| crystal | symmetry | system | functional | remark | result | experiment |
|---|---|---|---|---|---|---|
| Ti-Ag compound Ti2Ag | I4/mmm, #139 | - | PET-OMat-S (machine-learned potential) | - | volume 17.3 Å^3/atom | - |
| Ge6 Se7 Sn2 Te1 | Pm, #6 | +1.5% biaxial strain in the (001) plane | MACE-MPA-0 (machine-learned potential) | - | volume 25.9 Å^3/atom | - |
| manganese sulfide MnS | P63/mmc, #194 | - | LDA | - | volume 12.3 Å^3/atom | MnS (F-43m): volume = 21.95 Å³/atom (diffraction) |
| rhombohedral double perovskite Ba2BiSbO6 | - | +1.6% biaxial strain in the (10-10) plane, other dimensions held | PBEsol | - | calculated lowest direct band-gap energy E_dir 2.560 eV | - |
| magnesium nickel carbide MgNiC | P6222, #180 | - | PBE | - | total magnetic moment per atom 0.00 Bohr magnetons per atom | - |
| ordered In0.5Ga0.5Se | R3m, #160 | - | PBE+D3 | - | formation energy per atom -0.57 eV atom⁻¹ | - |
| Al1 As1 In1 P1 | Pmm2, #25 | -1.5% biaxial strain in the (001) plane | PBE | - | calculated bandgap 1.07 eV | - |
| gold chromium selenide AuCrSe2 | P-3m1, #164 | - | RPBE | - | electronic density of states near the Fermi level (within about 0.2 eV) 0.246 states/eV per atom; mean Fermi speed 3.854 10⁵ m/s; spin polarization near EF 41.40 %; largest atomic spin magnetic moment 3.052 μB | - |
| fluorite ThO2 | - | - | LDA | - | reciprocal of the direction-averaged inverse hole effective mass 1.213 mₑ | - |
| Na3Cl2Br | P-6m2 | +3% biaxial strain in the (0001) plane | PBEsol | without LO-TO splitting | highest-frequency Γ mode without LO–TO splitting 230 cm-1 | - |
| V3CN2 | R32 | - | LDA (VWN) | - | electronic density of states near the Fermi level (within about 0.2 eV) 0.624 states/eV per atom | - |
| In1 Sb1 Se3 | R3m, #160 | -0.75% biaxial strain in the (0001) plane | r2SCAN+D3(BJ) | - | calculated lowest direct band-gap energy E_dir 0.780 eV | unstrained In1 Sb1 Se3 (Pnma): band gap = 0.92 eV (optical measurement) |
| Mo2 S5 Se3 W2 | Cm, #8 | +2.25% shear strain between [001] and [010] | GFN1-xTB (tight binding) | - | electron band mass 0.87 mₑ | - |
| lead cadmium selenide PbCd2Se3 | Imm2, #44 | - | SevenNet-l3i5 (machine-learned potential) | - | volume 33.4 Å^3/atom | - |
| ZnMn2O4 | I41/amd | - | LDA | not the ground state | total magnetic moment per atom 1.13 Bohr magnetons per atom | - |
| C1 Ge1 Si2 | R3m, #160 | - | RPBE+D3 | - | electronic density of states near the Fermi level (within about 0.2 eV) 0.214 states/eV per atom; mean Fermi speed 6.064 10⁵ m/s | - |
| rutile MgF2 | P42/mnm | -3.6% biaxial strain in the (001) plane | GW (G₀W₀@LDA) | - | calculated lowest direct band-gap energy E_dir 12.02 eV | unstrained MgF2 (P42/mnm): band gap = 12.2 eV |
| C | - | isolated sheet, -0.8% biaxial strain in its plane | r2SCAN | - | total energy per atom referenced to zero strain 4.723 meV/atom; avg. in-plane σ2D (tension > 0) -3.575 N/m | - |
| CdZnSeTe | P3m1 | +1.6% uniaxial strain along [11-20], other dimensions held | Stillinger-Weber (force field) | - | total energy per atom referenced to zero strain 1.926 meV/atom; tension-positive uniaxial stress 1.372 GPa | - |
| Ga8SnGeO16 | P-1 | -2% biaxial strain in the (010) plane | PBEsol | - | electron band mass 0.27 mₑ | - |
| ordered Si0.5Ge2.5N4 | Pm, #6 | -0.75% uniaxial strain along [001] | r2SCAN | - | electron band mass 0.29 mₑ | - |
| gallium indium nitride Ga2InN3 | R3, #146 | +0.8% uniaxial strain along [0001] | mBJ | - | reciprocal of the direction-averaged inverse hole effective mass 0.524 mₑ | - |
| lanthanum lead antimonide La4PbSb2 | I-42d, #122 | +2.4% biaxial strain in the (001) plane, other dimensions held | RPBE | doubtful: the average over energy may be far from the value at the Fermi level itself, and can even change the other way | electronic density of states near the Fermi level (within about 0.4 eV) 0.844 states/eV per atom | - |
| 1:2 ordered perovskite Ba3MgNb2O9 | - | -3.6% uniaxial strain along [0001] | SevenNet-l3i5 (machine-learned potential) | - | total energy per atom referenced to zero strain 12.61 meV/atom; tension-positive uniaxial stress -7.979 GPa | - |
| C1 N2 Nb4 Ta2 | C2, #5 | +1% uniaxial strain along [001] | PET-OMat-S (machine-learned potential) | - | total energy per atom referenced to zero strain 1.078 meV/atom; tension-positive uniaxial stress 2.497 GPa | - |
| NbAlN2 | P-3m1 | -1.2% biaxial strain in the (0001) plane | PBE | - | calculated bandgap 0.00 eV | - |
| Ge2 Sb1 Sc1 Te5 | P3m1, #156 | - | LDA | doubtful: the gap is so narrow that the bands may be inverted | electron band mass 0.12 mₑ | - |
| Hf1 S2 Se2 Sn1 | - | isolated sheet, +3% biaxial strain in its plane | PBEsol | doubtful | ionization potential 6.26 eV | - |
| SnGeSi2O8 | Imm2 | - | PBEsol | - | d_max from O to its first coordination shell 2.011 Å | - |
| Al2 As2 In1 Sb1 | P3m1, #156 | - | PET-OMAD-S (machine-learned potential) | - | GH 25.42 GPa; Young's modulus (Voigt–Reuss–Hill average) 65.98 GPa; elastic modulus C11 87.04 GPa; elastic modulus C12 37.76 GPa; elastic modulus C13 31.92 GPa; elastic modulus C33 114.1 GPa | - |
| strontium titanium niobium oxide Sr2TiNbO6 | P4/mmm, #123 | at 8 GPa | PBEsol | - | electronic density of states near the Fermi level (within about 0.2 eV) 0.186 states/eV per atom | - |
| rock-salt YAs | Fm-3m | -1.5% uniaxial strain along [001] | PBEsol | - | volume 23.4 Å^3/atom | unstrained YAs (Fm-3m): volume = 24.21 Å³/atom (diffraction) |